{"compound": "low-density non-crystalline InGaZnO4 (mass density 5.53 g/cm³)", "system": "In atom (neighbours O at 2.10, 2.11, 2.11, 2.19 and 2.21 Å; nearest metal Ga at 3.12 Å; 5.01 Å from the defect) at an O vacancy (charge +1; the missing O was bonded to 3 In and 1 Ga; nearest metals In at 1.7 Å, Ga at 2.0 Å, In at 2.5 Å, In at 2.5 Å and Zn at 3.3 Å)", "method": "HSE06 on r2SCAN geometries", "remark": "not checked against measurements; a learned potential made the glass; this method's Ga and In couplings were 30 to 70% too small in two measured radicals; the isotropic part lacks core polarization; this form is never the stable one in HSE06", "a_iso(¹¹⁵In) [MHz]": 128, "smallest-magnitude principal value of the ¹¹⁵In hyperfine tensor [MHz]": 125, "principal value of A(¹¹⁵In) with the second-largest magnitude [MHz]": 125, "¹¹⁵In hyperfine coupling tensor principal component (largest in magnitude) [MHz]": 134}
{"compound": "[InF(H2O)5]²⁺(aq)", "system": "octahedral, S = 0", "method": "ωB97M-V/SMD//B3LYP-D4 with 12 explicit outer waters", "total intrinsic atomic orbital (IAO) charge on the outer waters [e]": 0.70}
{"compound": "bare Cu(111)", "system": "tetrakis(dimethylamido)hafnium adsorbed on a full inhibitor layer of butylphosphonic acid (bound by BuPO3H2 → PC4H10O3* + ½ H2; 5.4 per nm²), less one molecule per cell,, 1.48 nm² cell, gas at 10 Pa", "method": "transition-state theory on rev-vdW-DF2//r2SCAN+rVV10", "remark": "not checked against measurements; the reference layer relaxed to a lower form; with estimated vibrations", "base-10 logarithm of the equilibrium fractional coverage of the intact adsorbate at 250 °C, without reactions": -11.7}
{"compound": "half-Heusler MgAuSn", "method": "GGA-PBEsol", "cell length a [angstrom]": 6.4204, "expt.": "a = 6.41 Å (diffraction)"}
{"compound": "elementary step CCHNC* + * → CHC* + CN* on Ni(111)", "method": "rev-vdW-DF2", "remark": "not checked against measurements", "reaction energy relative to isolated adsorbed species, without coadsorbate interactions [eV]": -0.03}
{"compound": "amorphous indium-gallium oxide (1:1 In:Ga)", "system": "Ga atom (neighbours O at 1.82, 1.84, 1.90 and 1.91 Å; nearest metal In at 3.17 Å; 2.36 Å from the defect) at interstitial H (charge +1; as a hydroxyl; nearest metals Ga at 2.4 Å, In at 2.7 Å, Ga at 3.0 Å, Ga at 3.0 Å and In at 3.1 Å)", "method": "r2SCAN meta-GGA", "remark": "not checked against measurements; a learned potential made the glass; without the cell's charged background, about 0.2 eV higher per unit of positive charge; with the core hole its sign may differ", "initial-state Ga 1s core-level binding energy shift relative to the Ga average in the defect-free film [eV]": 0.54, "initial-state Ga 1s core-level shift (CLS) from the same atom's binding energy in the pristine structure [eV]": 0.48}
{"compound": "amorphous Si3N4 with 4.3 NH2 and 4.3 NH per nm²", "system": "reaction C5H7O2* + H* → Hacac at a full inhibitor layer of acetylacetone (enol) (bound by Hacac + NH2* → C5H7O2* + NH3; 3.4 per nm²), 1.16 nm² cell", "method": "transition-state theory on ωB97M-V//r2SCAN+rVV10", "remark": "r2SCAN+rVV10 missed its lab check on layers' densities and losses; a higher saddle may lie on the way; from a constrained structure, not a true saddle; its edge-sharing tetrahedra may be unusually reactive; one patch of a glass that a learned potential made; the slab has a lower form; with estimated vibrations", "Arrhenius activation energy Ea,f of the forward step, T = 250 °C [eV]": 4.50, "log10 of the first-order rate constant of the forward reaction in s⁻¹ at 250 °C": -29.9}
{"compound": "an isolated pair of neutral Mo and Te atoms", "system": "lowest electronic state found, classical scattering by the repulsive part of the potential, by centre-of-mass energy", "method": "scalar-relativistic r2SCAN", "remark": "not checked against measurements", "cross section for momentum transfer at an energy of 100 eV [Å²]": 5.57, "cross section for momentum transfer at an energy of 300 eV [Å²]": 3.50, "cross section for momentum transfer at an energy of 1000 eV [Å²]": 1.91, "cross section for momentum transfer at an energy of 3000 eV [Å²]": 1.04}
{"compound": "W", "space_group": "Im-3m", "system": "Au on W's site at the top of the slip by 1/2[11-1] on (112)", "method": "PBEsol on r2SCAN geometries", "remark": "not checked against measurements; the reference site may not be converged", "segregation energy at the site closest to the fault plane (negative = bound) [eV]": -1.412}
{"compound": "gas-phase EI fragmentation pathway FeF3 + e⁻ → FeF2 + F⁺ + 2e⁻", "method": "PBE0-D3(BJ)//ωB97X-D3(BJ)", "remark": "not checked against measurements", "reaction threshold energy from thermochemistry at 0 K [eV]": 20.87}
{"compound": "adsorbed CHCOH on Ru(0001)", "method": "rev-vdW-DF2", "remark": "this method missed its lab check on binding energies", "adsorption Gibbs free energy ΔG_ads(T, p) at T = 200 °C and p = 10 Pa, harmonic approximation [eV]": -2.31, "adsorption Gibbs free energy ΔG_ads(T, p) at T = 300 °C and p = 10 Pa, harmonic approximation [eV]": -2.03, "adsorption Gibbs free energy ΔG_ads(T, p) at T = 400 °C and p = 10 Pa, harmonic approximation [eV]": -1.76}
{"compound": "amorphous SiO2 bearing 4.1 OH groups per square nanometer", "system": "C atom (in C2H5Ga; bonded to 3 H and C) of the adsorbed product of the step O-H* + O-GaEt2* → (O)2GaEt* + C2H6 (earlier: GaEt3 binds at O-H and loses Et as C2H6), surface concentration Γ = 0.69 nm⁻²", "method": "HSE06 ΔSCF on r2SCAN+rVV10 geometries", "remark": "its lab check passed, but had no case like this; one small patch, and a learned potential made the glass; the surface is metastable, as it has a lower form; the product may have lower forms", "C 1s binding energy (referenced to the vacuum level of the adsorbate-free surface, calibrated to one measured line) [eV]": 290.53}
{"compound": "Cu interstitial in a-Na2Si2O5", "system": "charge state +1, EF at midgap, averaged over the lowest-energy site of each cell", "method": "r2SCAN meta-GGA", "remark": "not checked against measurements; a learned potential made the glass", "solution energy with respect to elemental bulk Cu [eV]": 0.96, "insertion energy relative to an isolated Cu atom [eV]": -2.94}
{"compound": "a-In–Ga–Zn–O with cation ratio In:Ga:Zn = 10:1:1", "system": "O atom (bonded to 4 In at 2.11 to 2.57 Å), quenched sample no. 1, free of defects", "method": "r2SCAN meta-GGA", "remark": "such values missed their lab check; a learned potential made the glass", "¹⁷O NMR quadrupolar coupling parameter C_Q [MHz]": 1.99, "quadrupolar asymmetry": 0.66}
{"compound": "net reaction MoI4(g) + 2H2(g) = Mo(s) + 4HI(g)", "method": "ωB97M-V with measured sublimation enthalpies", "remark": "this method missed its lab check", "ΔH_rxn(298 K) [eV]": -0.38}
{"compound": "gaseous HfCl4(py)⁺", "system": "doublet, cation of: tetrachloro(pyridine)hafnium", "method": "ωB97X-D3(BJ)", "zero-point energy EZP [eV]": 2.633}
{"compound": "cubic Ir", "space_group": "Fm-3m, #225", "system": "S_{i} defect", "method": "PBEsol + defect scattering theory", "remark": "spin-orbit coupling would change it", "residual resistivity per atomic percent in the dilute limit [μΩ cm per at.%]": 4.91}
{"compound": "free-standing (101) slab of polar orthorhombic (Pca21) HfO2 with 12 cation layers", "system": "P ∥ c, F⁻(ads) on the P+ face and substitutional F_O on the P− face, 1 of each per 36 Å² cell", "method": "r2SCAN+rVV10", "remark": "the same calculation in HSE06 missed its lab check; the k-mesh can miss a band edge", "ionisation potential from the bulk valence band maximum at the positively polarised face [eV]": 7.08, "ionization energy from the bulk VBM at the negative polar surface [eV]": 7.48}
{"compound": "tetragonal YCu2Ge2", "space_group": "I4/mmm, #139", "system": "structure optimized with r2SCAN", "method": "r2SCAN+SOC + Boltzmann transport with a constant mean free path", "remark": "not checked against measurements", "transverse orbital magnetoresistance ratio averaged over three axes for field times mean free path of 100 T nm [%]": 0.92, "transverse orbital magnetoresistance ratio averaged over three axes for field times mean free path of 1000 T nm [%]": 25, "longitudinal orbital MR (three-axis average, field × mean free path = 100 T nm) [%]": 0.66, "longitudinal orbital MR (three-axis average, field × mean free path = 1000 T nm) [%]": 17}
{"compound": "4H-SiC", "system": "O_{C} defect, 4H polytype, charge +2, on the C site with 4 Si at 1.88 to 1.90 Å, atom: C with 4 Si at 1.84 to 1.93 Å, 3.1 Å from the defect", "method": "HSE06 ΔSCF on r2SCAN geometries", "remark": "such values missed their lab check", "C 1s binding energy shift with respect to the corresponding site in the pristine bulk [eV]": 0.99, "C 1s core-level shift with respect to the site-averaged pristine bulk value [eV]": 1.02}
{"compound": "N_Se defect in freestanding single-layer 2H-WSe2 at +4% biaxial strain", "method": "rev-vdW-DF2", "remark": "not checked against measurements", "formation energy for charge state q = 0, with μ_Se from solid Se and the other species referenced to N2 gas [eV]": 1.37}
{"compound": "neutral Rh atom interacting with a neutral Ba atom in vacuum", "system": "lowest-energy state found, μ > 0 for Ba(δ+) polarity", "method": "scalar-relativistic r2SCAN", "dipole moment function μ(R) at R = 0.35 Å [D]": -1.32, "dipole moment function μ(R) at R = 0.4 Å [D]": -1.02, "dipole moment function μ(R) at R = 0.45 Å [D]": 0.34, "dipole moment function μ(R) at R = 0.5 Å [D]": 1.75, "dipole moment function μ(R) at R = 0.6 Å [D]": -1.24, "dipole moment function μ(R) at R = 0.7 Å [D]": 2.85}
{"compound": "aqueous [Co(C2H6O7P2)(H2O)4]", "system": "octahedral, quartet, ligand bound by 2 phosphoryl O, protonated at alcohol O and phosphoryl O ×2; ligand, in any protonation state: 1-hydroxyethane-1,1-diphosphonate", "method": "B3LYP-D4/C-PCM with no outer waters", "O–H distance for the bond involving the most positive hydrogen atom [angstrom]": 0.973, "zero point energy EZP [kJ/mol]": 543.1, "coordination number of cobalt": 6}
{"compound": "Si0.5Ge0.5(100)-(2×1), with one H on each dimer atom", "system": "F atom (in F4S, which has no bond to the surface; bonded to S; F-S 1.69 Å; one of 2 alike) of reacted SF6 (split into F4S (with no bond to the surface) and 2 × F (on Si)), coverage 0.82 per nm²", "method": "r2SCAN+rVV10", "remark": "one random arrangement of the alloy; other products may be lower", "height h above the top non-H atom of the adsorbate-free slab [angstrom]": 1.7}
{"compound": "Al(C2H5)3(a) → Al(C2H5)2(a) + C2H5(a) at the Al-terminated RuAl(100) surface", "method": "optB88-vdW//rev-vdW-DF2", "remark": "this method puts whole depositions too far uphill", "reaction energy relative to isolated adsorbed species, without coadsorbate interactions [eV]": 0.25}
{"compound": "prereaction complex for the ligand exchange Al(CH3)2Cl(g) + SiH2Cl2(g) → AlH(CH3)Cl(g) + SiHCl2CH3(g)", "system": "multiplicity = 1", "method": "ωB97X-D3(BJ)", "ΔS(298 K, 1 bar) relative to separated reactants [J/(mol K)]": -158.2, "d(Al–Cl) of the additional bond between the reactants [angstrom]": 2.55, "MBO(Al–Cl) for the additional bond between reactants 1 and 2": 0.32, "q_Hirshfeld (first reactant fragment) [e]": -0.17}
{"compound": "bare Cu(111) versus amorphous SiO2 with 4.1 OH per nm²", "system": "initial uptake of MoCl5 after the inhibitor butylphosphonic acid (100 Pa; a full layer wherever it stays), precursor at 10 Pa", "method": "transition-state theory on r2SCAN+rVV10 (no better than guessing on published processes)", "remark": "this method missed its lab check on sticking probabilities; first steps on ideal surfaces, not a film's selectivity; one patch of a glass that a learned potential made; the limits are for a further step that takes 1 s or no time; the slab has a lower form; this approach missed its lab check on selectivity; uptake on Cu(111) is rough; uptake on SiO2 is rough", "lower bound on the orders of magnitude by which uptake is faster on Cu(111) than on SiO2 at 250 °C": -23.8, "lower bound on the orders of magnitude by which uptake is faster on Cu(111) than on SiO2 at 400 °C": -18.6, "lower bound on the orders of magnitude by which uptake is faster on Cu(111) than on SiO2 at 550 °C": -15.1, "upper limit of the common logarithm of the uptake rate on Cu(111) divided by that on SiO2, 250 °C": -18.3, "upper limit of the common logarithm of the uptake rate on Cu(111) divided by that on SiO2, 400 °C": -14.2, "upper limit of the common logarithm of the uptake rate on Cu(111) divided by that on SiO2, 550 °C": -11.6}
{"compound": "H-terminated Si(100)-(2×1) (one H per dimer atom)", "system": "Cl atom (in Cl3Hf; bonded to Hf; one of 3 alike) of the adsorbed product of the step Si-H* + HfCl4 → Si-HfCl3* + HCl, surface concentration Γ = 0.85 nm⁻²", "method": "r2SCAN ΔSCF on r2SCAN+rVV10 geometries", "remark": "not checked against measurements; the product may have lower forms; less sure, as electrons probably drifted into a level that the hole pulls down", "chemical shift ΔEb of the chlorine 2p3/2 binding energy relative to chlorine bonded to hafnium in HfCl4 vapour [eV]": -1.71, "final-state relaxation contribution to the Cl 2p3/2 chemical shift from chlorine bonded to hafnium in the free HfCl4 molecule [eV]": -1.56}
{"compound": "single adatom of W on the Ta(110) substrate capped with one pseudomorphic Ti layer", "method": "GGA-PBEsol", "remark": "the added element's arrangement is assumed", "d_min(adatom–Ti) at the lowest-energy adsorption site [angstrom]": 2.35, "adatom height at the lowest-energy site, relative to the outermost atom of the clean surface [angstrom]": 1.24, "q_Bader at the most stable adsorption site [e]": -1.18, "adatom spin moment magnitude (Hirshfeld) at the preferred adsorption site [μ_B]": 0.02}
{"compound": "aqueous complexation of [Sc(H2O)7]³⁺ with the dianion C4H4O6²⁻ yielding [Sc(C4H4O6)(H2O)4]⁺ plus 3 H2O", "system": "ligand, in any protonation state: L-tartrate", "method": "LC-ωPBE-D3(BJ)/SMD//B3LYP-D4 with no outer waters", "remark": "the same calculation in ωB97M-V/SMD missed its lab check; the method's mean absolute error on like measurements is 8.8 log units", "log K for binding at 25 °C": 19.7}
{"compound": "Al-doped, O-deficient anatase TiO2 (2 Al_Ti + 1 V_O in 8 f.u.)", "system": "lowest arrangement found, (001) film at 0% biaxial strain, space group P-1, the ideal anatase cell's axes a ≤ b", "method": "r2SCAN+rVV10", "remark": "this method missed its lab check; the anatase cell is partly reconstructed; r2SCAN+rVV10 missed a lab check of how strain shifts anatase's soft mode", "wavenumber of the soft transverse optical phonon polarised along a [cm-1]": 368, "b-axis soft-mode frequency [cm-1]": 87, "c-axis soft-mode frequency [cm-1]": 87, "soft-mode fraction of the ionic dielectric constant along a": 0.15, "soft-mode share of the b-axis lattice permittivity": 0.15, "fractional soft-mode contribution to ε_ion along c": 0.13}
{"compound": "Zn/Zr co-substituted wurtzite AlN with cation-site fractions of 16.7% Zn and 16.7% Zr", "system": "(0001) film, -3% biaxial strain, one Al32Zn8Zr8N48 SQS", "method": "DFT-LDA", "remark": "not checked against measurements", "basal-plane static dielectric constant at fixed strain": 10.51, "static dielectric tensor component ε33 at fixed strain": 13.28}